We ran DFT (PBEsol) on Ag substituting for Ru (site 5 of 5) in Ru5Co (P-3m1) (10% Ag) and found that its spin polarization near E$_{F}$ is -3.32 %.

We ran OFR2 on Ge substituting for Ga (14-fold site) in MnCo4Ga3 (R-3m) (1 in 12) (remark: doubtful: the average over energy may be far from the value at the Fermi level itself, and can even change the other way) and found that its spin polarization near E$_{F}$ is 31.92 %.

When the neutral Ir$_{\mathrm{i}}$ defect in La$_{2}$VIr$_{4}$Si$_{3}$ (P$\bar{4}$m2, #115) (supercell of 30 atoms) is calculated with r2SCAN meta-GGA (remark: doubtful: the cells may be in different spin or electronic states, so their differences needn't come from the stated change), the spin polarization near E$_{F}$ is -1.20 % and the net spin magnetic moment per cell is 1.477 Bohr magnetons.

When a vanadium substitutional on Ta (site 2 of 2) in 4Hb-tantalum diselenide (P6$_{3}$/mmc, #194) (with 25% vanadium) is calculated with DFT (PBEsol) (remark: doubtful), the spin polarization near E$_{F}$ is -9.85 % and the net spin magnetic moment per cell is 0.829 Bohr magnetons.

We ran r2SCAN meta-GGA on a neutral O vacancy (site 2 of 2) in TiBiAl2O6 (R3) (40-atom cell) and found that its spin polarization near E$_{F}$ is 98.46 %, its net spin magnetic moment per cell is 4 Bohr magnetons and its highest spin moment of any atom is 0.770 Bohr magnetons.

We ran DFT (PBEsol) on the neutral V$_{\mathrm{H}}$ defect (12-fold site) in gamma-gadolinium trihydride (supercell of 24 atoms) (remark: doubtful) and found that its spin polarization near E$_{F}$ is -45.46 %.

When Ca5Ir3S9O3 (P-62m) is calculated with r2SCAN meta-GGA, the spin polarization near E$_{F}$ is 14.70 % and the highest spin moment of any atom is 0.242 Bohr magnetons.

When a (010) slab of CoCuInBi (Pmc2$_{1}$, #26) (5.5 Å thin film) is calculated with DFT (PBEsol) (remark: doubtful), the spin polarization near E$_{F}$ is -37.59 %.

When NiAu (P4/nmm, #129) is calculated with DFT (PBEsol) (remark: doubtful), the spin polarization near E$_{F}$ is -60.15 %.

When K$_{2}$TiSnO$_{6}$ (P4mm, #99) is calculated with r2SCAN meta-GGA, the spin polarization near E$_{F}$ is -80.97 % and the highest spin moment of any atom is 0.515 Bohr magnetons.

We ran HSE06 hybrid DFT on a (110) slab of Fe$_{6}$PtPdNi$_{2}$ (P4mm, #99) (5.6 Å thin film) (remark: doubtful) and found that its spin polarization near E$_{F}$ is -32.05 %.

We ran r2SCAN-L on tetragonal spinel MnV$_{2}$O$_{4}$ (I4$_{1}$/amd, #141) (remark: not the ground state) and found that its spin polarization near E$_{F}$ is 94.80 % and its highest spin moment of any atom is 4.397 Bohr magnetons. Experiment gives MnV2O4 (Fd-3m) an ordered moment of 4.2 μB (for Mn, roughly, at 5 K, by neutron diffraction, on a powder).